{"compound": "CsTcCl3", "space_group": "P63/mmc, #194", "method": "r²SCAN+rVV10", "largest atomic magnetic moment [μ_B]": 0.19, "Js [T]": 0.02, "absolute spin polarisation at the Fermi level [%]": 90, "E(lowest non-FM order) − E(FM) [meV per magnetic atom]": 17}
{"compound": "BiNiO3", "space_group": "R3, #146", "method": "r²SCAN+U", "largest atomic magnetic moment [μ_B]": 1.67, "Js [T]": 0.00, "E(lowest non-FM order) − E(FM) [meV per magnetic atom]": -51, "expt.": "BiNiO3 (P-1): ordered moment 1.76 μB (for Ni, 5 K, neutron powder diffraction)"}
{"compound": "Rh2MnSi", "space_group": "Fm-3m, #225", "method": "DFT-r2SCAN", "largest atomic magnetic moment [μ_B]": 3.82, "Js [T]": 1.11, "absolute spin polarisation at the Fermi level [%]": 85, "E(lowest non-FM order) − E(FM) [meV per magnetic atom]": 96.1}
{"compound": "Tc2MnB3", "space_group": "Pnma", "method": "DFT-r2SCAN", "largest atomic magnetic moment [μ_B]": 2.73, "Js [T]": 0.00, "absolute spin polarisation at the Fermi level [%]": 0.0, "E(lowest non-FM order) − E(FM) [meV per magnetic atom]": -8}
{"compound": "FeO(OH)", "space_group": "R3m, #160", "method": "r²SCAN+rVV10", "largest atomic magnetic moment [μ_B]": 3.83, "Js [T]": 0.00, "E(lowest non-FM order) − E(FM) [meV per magnetic atom]": -86, "expt.": "FeO(OH) (goethite, Pnma): ordered moment 3.8 μB (for Fe), saturation magnetisation 0.0025 T (weak parasitic ferromagnetism, approximate)"}
{"compound": "CaFe2O4", "space_group": "P2/m", "method": "DFT-r2SCAN", "largest atomic magnetic moment [μ_B]": 3.83, "Js [T]": 0.00, "E(lowest non-FM order) − E(FM) [meV per magnetic atom]": -39.1, "expt.": "CaFe2O4 (Pnma): ordered moment 4 μB (for Fe, 4.2 K)"}
{"compound": "CsNiBr3", "space_group": "Pm-3m, #221", "method": "r²SCAN+rVV10", "largest atomic magnetic moment [μ_B]": 1.46, "Js [T]": 0.00, "E(lowest non-FM order) − E(FM) [meV per magnetic atom]": -229}
{"compound": "Mn2WO6", "space_group": "P6322", "method": "r²SCAN+U+rVV10", "largest atomic magnetic moment [μ_B]": 4.30, "Js [T]": 0.23, "E(lowest non-FM order) − E(FM) [meV per magnetic atom]": -8}
{"compound": "ReCl6", "space_group": "Fm-3m, #225", "method": "DFT-r2SCAN", "largest atomic magnetic moment [μ_B]": 0.64, "Js [T]": 0.05, "absolute spin polarisation at the Fermi level [%]": 100, "E(lowest non-FM order) − E(FM) [meV per magnetic atom]": 20}
{"compound": "BaLa2CrTe5", "space_group": "I4/mcm", "method": "DFT-PBE", "largest atomic magnetic moment [μ_B]": 3.30, "Js [T]": 0.00, "absolute spin polarisation at the Fermi level [%]": 0.0, "E(lowest non-FM order) − E(FM) [meV per magnetic atom]": 0.0}
{"compound": "Eu2O2(SO4)", "space_group": "C2/c, #15", "method": "DFT-r2SCAN", "remark": "the magnetic order is undecided", "largest atomic magnetic moment [μ_B]": 5.98, "Js [T]": 1.25, "absolute spin polarisation at the Fermi level [%]": 100, "E(lowest non-FM order) − E(FM) [meV per magnetic atom]": 0.0}
{"compound": "Li2AuF6", "space_group": "C2/m, #12", "method": "DFT-r2SCAN", "largest atomic magnetic moment [μ_B]": 0.41, "Js [T]": 0.00, "E(lowest non-FM order) − E(FM) [meV per magnetic atom]": -13}
{"compound": "MnCrF6", "space_group": "C2/c, #15", "method": "r²SCAN+U", "remark": "the magnetic order is undecided", "largest atomic magnetic moment [μ_B]": 3.30, "Js [T]": 0.00, "E(lowest non-FM order) − E(FM) [meV per magnetic atom]": -4}
{"compound": "Li2TmMg6", "space_group": "P-31m", "method": "DFT-r2SCAN", "remark": "4f moments left out; the magnetic order is undecided", "largest atomic magnetic moment [μ_B]": 0.08, "Js [T]": 0.01, "absolute spin polarisation at the Fermi level [%]": 6, "E(lowest non-FM order) − E(FM) [meV per magnetic atom]": 1}
{"compound": "RuPd2Be2", "space_group": "I4/mmm, #139", "method": "DFT-r2SCAN", "largest atomic magnetic moment [μ_B]": 0.49, "Js [T]": 0.12, "absolute spin polarisation at the Fermi level [%]": 25, "E(lowest non-FM order) − E(FM) [meV per magnetic atom]": 0.0}
{"compound": "CsCoFeSe3", "space_group": "Ama2, #40", "method": "r²SCAN+rVV10", "largest atomic magnetic moment [μ_B]": 3.24, "Js [T]": 0.00, "E(lowest non-FM order) − E(FM) [meV per magnetic atom]": -301}
{"compound": "FeNi3", "space_group": "P63/mmc, #194", "method": "DFT-r2SCAN", "largest atomic magnetic moment [μ_B]": 3.16, "Js [T]": 1.41, "absolute spin polarisation at the Fermi level [%]": 60, "E(lowest non-FM order) − E(FM) [meV per magnetic atom]": 87, "expt.": "FeNi3 (Pm-3m): ordered moment 3 μB (for Fe, ordered alloy, approximate value, neutron scattering); FeNi3 (phase not stated): saturation magnetisation 1.22 T"}
{"compound": "Mn3Ni4As3", "space_group": "I-4m2, #119", "method": "DFT-r2SCAN", "largest atomic magnetic moment [μ_B]": 3.84, "Js [T]": 1.03, "absolute spin polarisation at the Fermi level [%]": 29, "E(lowest non-FM order) − E(FM) [meV per magnetic atom]": 95}
{"compound": "CeFe3Rh12", "space_group": "R-3m, #166", "method": "DFT-r2SCAN", "largest atomic magnetic moment [μ_B]": 3.42, "Js [T]": 0.00, "absolute spin polarisation at the Fermi level [%]": 0.0, "E(lowest non-FM order) − E(FM) [meV per magnetic atom]": -19}
{"compound": "Li2TcI6", "space_group": "P-31m, #162", "method": "r²SCAN+rVV10", "largest atomic magnetic moment [μ_B]": 2.33, "Js [T]": 0.00, "E(lowest non-FM order) − E(FM) [meV per magnetic atom]": -16}
{"compound": "Mn2SnSeS3", "space_group": "Amm2", "method": "DFT-r2SCAN", "largest atomic magnetic moment [μ_B]": 4.33, "Js [T]": 0.00, "E(lowest non-FM order) − E(FM) [meV per magnetic atom]": -88}
{"compound": "Mn5Ge3N", "space_group": "P63/mcm, #193", "method": "DFT-r2SCAN", "largest atomic magnetic moment [μ_B]": 3.27, "Js [T]": 0.00, "absolute spin polarisation at the Fermi level [%]": 0.0, "E(lowest non-FM order) − E(FM) [meV per magnetic atom]": -82}
{"compound": "CeNp3O8", "space_group": "Cmmm, #65", "method": "DFT-r2SCAN", "largest atomic magnetic moment [μ_B]": 2.63, "Js [T]": 0.66, "E(lowest non-FM order) − E(FM) [meV per magnetic atom]": 8}
{"compound": "LiCo2(PO4)2", "space_group": "C2", "method": "r²SCAN+U", "largest atomic magnetic moment [μ_B]": 2.86, "Js [T]": 0.00, "E(lowest non-FM order) − E(FM) [meV per magnetic atom]": -12}
{"compound": "CsNbCl3", "space_group": "P63/mmc, #194", "method": "DFT-r2SCAN", "largest atomic magnetic moment [μ_B]": 1.55, "Js [T]": 0.00}
{"compound": "LiCoFe4O8", "space_group": "R3m, #160", "method": "DFT-r2SCAN", "largest atomic magnetic moment [μ_B]": 3.57, "Js [T]": 1.19}
{"compound": "MnGaGe", "space_group": "P4/nmm, #129", "method": "DFT-r2SCAN", "largest atomic magnetic moment [μ_B]": 3.42, "Js [T]": 0.00, "absolute spin polarisation at the Fermi level [%]": 0.0, "E(lowest non-FM order) − E(FM) [meV per magnetic atom]": -17.8, "expt.": "ordered moment 1.66 μB (Cu2Sb type, for Mn, M(I) site), saturation magnetisation 0.417 T (293 K)"}
{"compound": "VMoF6", "space_group": "R-3", "method": "r²SCAN+rVV10", "largest atomic magnetic moment [μ_B]": 1.66, "Js [T]": 0.58, "E(lowest non-FM order) − E(FM) [meV per magnetic atom]": 7}
{"compound": "LaCo2", "space_group": "R3m, #160", "method": "DFT-r2SCAN", "largest atomic magnetic moment [μ_B]": 1.66, "Js [T]": 0.02, "absolute spin polarisation at the Fermi level [%]": 43, "E(lowest non-FM order) − E(FM) [meV per magnetic atom]": -56}
{"compound": "FeCl3", "space_group": "R-3c, #167", "method": "r²SCAN+U+rVV10", "largest atomic magnetic moment [μ_B]": 4.01, "Js [T]": 0.00, "E(lowest non-FM order) − E(FM) [meV per magnetic atom]": -130.1, "expt.": "FeCl3 (R-3): ordered moment 4.3 μB (for Fe, 4.2 K)"}
{"compound": "Th3PaO8", "space_group": "R-3m, #166", "method": "DFT-r2SCAN", "largest atomic magnetic moment [μ_B]": 0.70}
{"compound": "ScV6Ge4Sb2", "space_group": "P6/mmm, #191", "method": "DFT-r2SCAN", "largest atomic magnetic moment [μ_B]": 0.10, "Js [T]": 0.04, "absolute spin polarisation at the Fermi level [%]": 25, "E(lowest non-FM order) − E(FM) [meV per magnetic atom]": 0.0}